At the DFT-PBEsol level, Nb5V (space group No. 12) shows an electronic density of states near the Fermi level (within about 0.2 eV) of 1.516 states/eV per atom.

At the DFT-PBEsol level, BaAuGe (space group P63/mmc) shows an electronic density of states near the Fermi level (within about 0.4 eV) of 0.729 states/eV per atom.

According to DFT (LDA), Y3GeC(100) (space group No. 63) (5.5 Å thick film) (remark: doubtful: the cells may differ in a second way, such as a distortion that only some of them made, so their differences needn't come from the stated change) has a work function Φ of 2.02 eV.

According to DFT-PBEsol, Ba2SrS3(10-10) (space group No. 164) (7.6 Å thick film) has a specific surface energy of 0.90 J/m².

According to r2SCAN+rVV10, HfCrFeAl (space group No. 216) has a highest spin magnetic moment among all atomic sites of 3.304 Bohr magnetons.

At the r2SCAN+D4 level, BaAl2S4 (space group No. 97) shows an enthalpy of formation of -1.79 eV/atom.

According to DFT-PBEsol, NbV2W9 (space group No. 71) has a volume of 15.4 Å^3/atom.

At the HSE12s level, a neutral O vacancy (site 3 of 3) in LiMnBO3 (space group P-6) (36-atom cell) (remark: not the ground state) shows a computed largest gap near E_F of 3.171 eV, a computed gap between the highest occupied and lowest unoccupied levels of 3.171 eV, a net spin magnetic moment per cell of 30 Bohr magnetons and a highest spin magnetic moment among all atomic sites of 4.497 Bohr magnetons.

At the DFT (r2SCAN) level, a Nb dopant on a Ti site in TiCoAl (space group No. 107) (substitution level 1/9) shows a lattice constant a of 2.828 angstrom, a lattice constant c of 10.10 angstrom, a mean distance between the dopant and its 13 nearest neighbours of 2.770 angstrom and a relative change in volume per atom of 0.501 %.

At the DFT (r2SCAN) level, Rh2Sn(001) (space group No. 62) (8.0 Å thick film) shows a work function Φ of 4.63 eV.

At the DFT (r2SCAN) level, neutral antisite Si on the C sublattice (site 2 of 2) in GeSi11C2 (space group No. 8) (pure-element reservoirs, 28-atom supercell) shows a formation enthalpy of -0.95 eV.

Measurements on undoped InSe (P63/mmc) find a band gap of 1.34 eV (single crystal, 17 K, optical absorption edge). At the HSE06+D3(BJ) level, a Te dopant on a Se site in β-InSe (substitution level 1/16) shows a computed largest gap near E_F of 1.222 eV and a computed gap between the highest occupied and lowest unoccupied levels of 1.222 eV.

According to DFT (r2SCAN), HfTi4N5 (space group I4/mmm) has an electronic density of states near the Fermi level (within about 0.2 eV) of 0.411 states/eV per atom.

According to r2SCAN+SOC, Cs4BeP2(11-20) (space group No. 166) (12.0 Å thick film) has an IP of 2.10 eV.

According to mBEEF, Ag substituting for Sb (site 2 of 2) in GeSb2Te4 (space group R3m) (1 in 8) (remark: doubtful: it includes the strain energy of another functional's geometry) has a substitution energy E_sub of 0.45 eV.

At the DFT (r2SCAN) level, CoPt2Al4(0001) (space group No. 166) (6.8 Å thick film) shows a work function Φ of 4.52 eV.

According to DFT (r2SCAN), a neutral vacant N site (next to 3 Nb and 3 Ta) in Ta2NbN3 (space group No. 194) (pure-element reservoirs, 48-atom supercell) has a formation enthalpy of 3.51 eV.

At the optB86b-vdW level, a Ta dopant on a Zr site in ZrI2Cl (space group No. 40) (substitution level 1/8) (remark: doubtful) shows an electronic density of states near the Fermi level (within about 0.4 eV) of 0.586 states/eV per atom.

According to r2SCAN+D4, a neutral Li interstitial defect in In4As3Sb (space group No. 25) (pure-element reservoirs, 32-atom supercell) (remark: doubtful: the k-mesh, or the interpolation on it, may be too coarse) has a formation enthalpy of -0.51 eV.

At the DFT-PBEsol level, a Zn dopant on an Al site (site 1 of 3) in AgAl (space group No. 156) (with 8.33% zinc) shows an electronic density of states near the Fermi level (within about 0.4 eV) of 0.308 states/eV per atom.

Experimentally, Te (P3221) has a volume of 33.77 Å³/atom (diffraction). At the DFT-PBEsol level, Te (space group Pm-3m) shows a volume of 31.1 Å^3/atom.

At the rMS-RPBEl level, an In dopant on a Mo site (site 2 of 2) in TaMo3Se6Te2 (space group No. 187) (with 11.1% indium) shows an electronic density of states near the Fermi level (within about 0.4 eV) of 0.436 states/eV per atom.

At the SG4 level, Hf2TiNi(110) (space group No. 123) (11.0 Å thick film) shows a work function Φ of 3.78 eV.

According to vdW-DF3-opt1, Ti2ZnAl3(100) (space group No. 65) (3.8 Å thick film) has a work function Φ of 4.26 eV.